## SnSi5 (space group #8), substitutional C impurity at the Sn site (CSn), 1 in 5
PBEsol results
unit cell dimension a: 6.725 angstrom
b: 11.66 angstrom
unit-cell parameter c: 3.888 angstrom
⟨d⟩ from the doped site to its 4 NNs: 1.996 angstrom
volumetric strain based on volume per atom: -6.113 %

## 3C-SiC (space group #216), substitutional N impurity at the C site (NC), 1 in 16
PBEsol results
unit cell dimension a: 4.347 angstrom
⟨d⟩ from the doped site to its 4 NNs: 1.906 angstrom
volumetric strain based on volume per atom: -0.856 %

## Ru2CoPtSi8 (space group P2/m)
LDA results
unit cell dimension a: 6.898 angstrom
b: 3.819 angstrom
unit-cell parameter c: 6.933 angstrom
density: 6.629 g/cc
nearest-neighbor distance averaged over all atoms: 2.337 angstrom
lattice angle β of the conventional cell: 111.0 deg

## MoNiSi (space group F-43m)
PBEsol results
unit cell dimension a: 5.539 angstrom

## BC2N (space group #17), under -0.8% of biaxial strain in the (010) plane
PBEsol results
unit cell dimension a: 3.553 angstrom
b: 3.639 angstrom
unit-cell parameter c: 3.559 angstrom

## Ge2SiN4 (space group #11), substitutional C impurity at the N site (CN) (site 1 of 4), 1 in 16
PBE results
unit cell dimension a: 8.001 angstrom
b: 3.039 angstrom
unit-cell parameter c: 8.025 angstrom
⟨d⟩ from the doped site to its 3 NNs: 1.879 angstrom
volumetric strain based on volume per atom: 1.304 %

## tetragonal AgInS2, substitutional Pb impurity at the Ag site (PbAg), 1 in 8
r²SCAN results
unit cell dimension a: 5.972 angstrom
unit-cell parameter c: 11.42 angstrom
⟨d⟩ from the doped site to its 4 NNs: 2.833 angstrom
volumetric strain based on volume per atom: 3.502 %

## AgInAsI (space group #160)
LDA results
unit cell dimension a: 4.300 angstrom
unit-cell parameter c: 22.21 angstrom
density: 5.945 g/cc
nearest-neighbor distance averaged over all atoms: 2.579 angstrom
smallest interatomic separation: 2.466 angstrom

## CoNiSi4 (space group P4/mmm)
PBEsol results
unit cell dimension a: 3.774 angstrom
unit-cell parameter c: 5.324 angstrom
density: 5.036 g/cc
nearest-neighbor distance averaged over all atoms: 2.301 angstrom
smallest interatomic separation: 2.296 angstrom

## ordered Sn0.4Si0.6 (space group #12), substitutional Al impurity at the Sn site (AlSn) (next to 1 Si and 3 Sn), 1 in 12
PBEsol results
unit cell dimension a: 7.092 angstrom
b: 4.095 angstrom
unit-cell parameter c: 17.34 angstrom
⟨d⟩ from the doped site to its 4 NNs: 2.547 angstrom
volumetric strain based on volume per atom: -1.316 %

## ordered Ge0.25Si0.75O2 (space group #5), substitutional Ga impurity at the Si site (GaSi) (site 1 of 2), 1 in 12
r²SCAN results
unit cell dimension a: 7.098 angstrom
b: 7.098 angstrom
unit-cell parameter c: 6.903 angstrom
⟨d⟩ from the doped site to its 4 NNs: 1.811 angstrom
volumetric strain based on volume per atom: 1.136 %

## WSSe (space group R3m)
PBE+D3(BJ) results
unit cell dimension a: 3.220 angstrom
unit-cell parameter c: 18.62 angstrom
density: 8.784 g/cc
nearest-neighbor distance averaged over all atoms: 2.453 angstrom
avg. interlayer spacing: 6.207 angstrom

## PbBr2 (space group R-3m)
rev-vdW-DF2 results
unit cell dimension a: 4.434 angstrom
unit-cell parameter c: 18.94 angstrom
density: 5.668 g/cc
nearest-neighbor distance averaged over all atoms: 3.063 angstrom
avg. interlayer spacing: 6.315 angstrom
expt.: PbBr2 (Pnma): density = 6.66 g/cm³ (298 K)

## LaIrSi3 (space group #107), substitutional As impurity at the Si site (AsSi) (5-fold site), 1 in 15
r²SCAN results
unit cell dimension a: 4.301 angstrom
unit-cell parameter c: 9.902 angstrom
⟨d⟩ from the doped site to its 5 NNs: 2.704 angstrom
volumetric strain based on volume per atom: 0.935 %

## Pt2ZnCoO4 (space group #10), substitutional N impurity at the O site (NO) (next to 1 Co, 1 Pt and 2 Zn), 1 in 16
PBEsol results
unit cell dimension a: 5.034 angstrom
b: 2.821 angstrom
unit-cell parameter c: 6.235 angstrom
⟨d⟩ from the doped site to its 4 NNs: 1.930 angstrom
volumetric strain based on volume per atom: 0.010 %

## ordered PbS0.5Se0.5 (space group #123)
PBE results
unit cell dimension a: 4.327 angstrom
unit-cell parameter c: 6.114 angstrom
density: 7.623 g/cc
nearest-neighbor distance averaged over all atoms: 3.057 angstrom
smallest interatomic separation: 3.057 angstrom

## ordered Sb2S1.5Te1.5, substitutional Sn impurity at the Sb site (SnSb) (next to 1 S) in a sheet, 1 in 8
PBE results
unit cell dimension a: 4.146 angstrom
b: 7.270 angstrom
thickness between the outermost atoms: 7.452 angstrom
⟨dNN⟩ at the dopant site: 2.687 angstrom
per-atom area change ΔA/A0: 1.625 %

## ZrGe3Si2N8 (space group #44), substitutional Bi impurity at the Ge site (BiGe) (6-fold site), 1 in 6
PBE results
unit cell dimension a: 5.913 angstrom
b: 6.072 angstrom
unit-cell parameter c: 8.440 angstrom
⟨d⟩ from the doped site to its 6 NNs: 2.267 angstrom
volumetric strain based on volume per atom: 5.192 %

## Ti2Ga (space group P63/mmc), Zn substituting for Ga, 1 in 12
r²SCAN results
unit cell dimension a: 4.502 angstrom
unit-cell parameter c: 5.455 angstrom
⟨d⟩ from the doped site to its 11 NNs: 2.809 angstrom
volumetric strain based on volume per atom: 0.000 %

## InSc3N4 (space group Pmm2)
r²SCAN results
unit cell dimension a: 3.727 angstrom
b: 4.552 angstrom
unit-cell parameter c: 6.468 angstrom

## wolframite-type InNbO4
r²SCAN results
unit cell dimension a: 4.862 angstrom
b: 5.804 angstrom
unit-cell parameter c: 5.158 angstrom
expt.: a = 4.836, b = 5.771, c = 5.144 Å (powder X-ray diffraction, on the paper's own axes)

## ordered Sn0.5Si0.5O2 (space group #20)
r²SCAN results
unit cell dimension a: 7.208 angstrom
b: 7.227 angstrom
unit-cell parameter c: 7.423 angstrom

## Si, P on a lattice site (PSi), 1 in 32
PBEsol results
unit cell dimension a: 5.420 angstrom
⟨d⟩ from the doped site to its 4 NNs: 2.331 angstrom
volumetric strain based on volume per atom: -0.871 %

## ordered W0.5Mo0.5S0.75Se1.25 (space group #156), substitutional Fe impurity at the Mo site (FeMo) (site 1 of 2), 1 in 6
PBE+D3(BJ) results
unit cell dimension a: 3.227 angstrom
unit-cell parameter c: 24.93 angstrom
⟨d⟩ from the doped site to its 6 NNs: 2.376 angstrom
volumetric strain based on volume per atom: -0.505 %

## ordered MoSSe0.5Te0.5 (space group #156)
rev-vdW-DF2 results
unit cell dimension a: 3.291 angstrom
unit-cell parameter c: 12.95 angstrom

## In2GaSb3 (space group #156), substitutional Cd impurity at the In site (CdIn) (site 2 of 2), 1 in 8
r²SCAN results
unit cell dimension a: 4.519 angstrom
unit-cell parameter c: 11.18 angstrom
⟨d⟩ from the doped site to its 4 NNs: 2.779 angstrom
volumetric strain based on volume per atom: -0.857 %

## fluorite-type MgF2 (space group Fm-3m)
PBEsol results
unit cell dimension a: 4.937 angstrom
density: 3.439 g/cc
nearest-neighbor distance averaged over all atoms: 2.138 angstrom
Mg–neighbour distance averaged over the 8 closest atoms: 2.138 angstrom
expt.: MgF2 (sellaite, P42/mnm): density = 3.148 g/cm³ (artificial material)

## ordered PbS0.25Se0.5Te0.25 (space group #47), substitutional As impurity at the S site (AsS), 1 in 4
r²SCAN results
unit cell dimension a: 4.377 angstrom
b: 6.238 angstrom
unit-cell parameter c: 8.805 angstrom
⟨d⟩ from the doped site to its 6 NNs: 2.996 angstrom
volumetric strain based on volume per atom: -0.239 %

## kesterite Cu2ZnSnS4, substitutional Mg impurity at the Zn site (MgZn), 1 in 4
PBEsol results
unit cell dimension a: 5.392 angstrom
unit-cell parameter c: 10.81 angstrom
⟨d⟩ from the doped site to its 4 NNs: 2.427 angstrom
volumetric strain based on volume per atom: 1.033 %

## VReS4 (space group P-6m2)
PBE+D3(BJ) results
unit cell dimension a: 3.133 angstrom
unit-cell parameter c: 11.42 angstrom

## ZrMoS4 (space group #187)
r2SCAN+D3(BJ) results
unit cell dimension a: 3.361 angstrom
unit-cell parameter c: 12.28 angstrom

## Li2PtH4 (space group #139)
PBEsol results
unit cell dimension a: 4.751 angstrom
unit-cell parameter c: 5.735 angstrom